{"formula": "hexagonal KSnAs", "sg": "No. 186", "case": "+2% equibiaxial strain in (10-10)", "experiment": "unstrained KSnAs (P63mc): volume = 31.21 Å³/atom (diffraction)", "xc": "PBEsol", "volume [Å³/atom]": 31.9}
{"formula": "Sr2NbN3", "sg": "C2/c", "case": "-1% biaxial strain in the (001) plane", "xc": "HSE06", "volume [Å³/atom]": 17.4}
{"formula": "tetragonal Pb3SnSe2Te2", "sg": "No. 99", "xc": "PET-OMat-S (machine-learned potential)", "volume [Å³/atom]": 32.6}
{"formula": "trigonal Ga4N2PAs", "sg": "No. 156", "case": "ordering with P3m1 symmetry, 30% of pairs unlike", "xc": "r2SCAN", "volume [Å³/atom]": 16.2}
{"formula": "triclinic C17H15NO4", "sg": "No. 1", "case": "at a pressure of 1.5 GPa", "experiment": "C17H15NO4 (P1) at ambient pressure: volume = 10.02 Å³/atom (293 K, diffraction)", "xc": "r2SCAN+D3(BJ)", "volume [Å³/atom]": 8.5}
{"formula": "Pt2MoTeSe5", "sg": "Cm", "xc": "optPBE-vdW", "volume [Å³/atom]": 23.8}
{"formula": "tetragonal MnPdNiGa", "sg": "No. 119", "case": "+1% equibiaxial strain in (001)", "xc": "PBEsol", "volume [Å³/atom]": 13.0}
{"formula": "monoclinic ordered Hf0.5Zr0.5N", "sg": "No. 12", "case": "+0.5% equibiaxial strain in (001)", "xc": "PBEsol", "volume [Å³/atom]": 11.6}
{"formula": "KV2Br6", "sg": "P-31m", "case": "no spin", "xc": "PBEsol", "volume [Å³/atom]": 28.7}
{"formula": "monoclinic HfZr2PtSe8", "sg": "No. 12", "xc": "r2SCAN+D3(BJ)", "volume [Å³/atom]": 24.5}
{"formula": "InSe", "sg": "I4/mmm", "case": "-0.5% biaxial strain in the (001) plane", "xc": "OFR2", "volume [Å³/atom]": 24.2}
{"formula": "monoclinic CaCr2O5", "sg": "No. 11", "xc": "PBEsol", "remark": "not the ground state", "volume [Å³/atom]": 12.0}
{"formula": "tetragonal WRh2Al", "sg": "No. 123", "case": "+2% equibiaxial strain in (100)", "xc": "SCAN", "volume [Å³/atom]": 14.0}
{"formula": "tetragonal Zr5S4", "sg": "No. 87", "case": "-0.75% equibiaxial strain in (001)", "xc": "SevenNet-l3i5 (machine-learned potential)", "volume [Å³/atom]": 21.0}
{"formula": "trigonal Mn2Rh3Sb", "sg": "No. 164", "case": "-1.5% equibiaxial strain in (0001)", "xc": "PET-OMat-S (machine-learned potential)", "volume [Å³/atom]": 14.9}
{"formula": "orthorhombic Ba6Zn2GaIn3", "sg": "No. 71", "xc": "PBEsol", "volume [Å³/atom]": 34.3}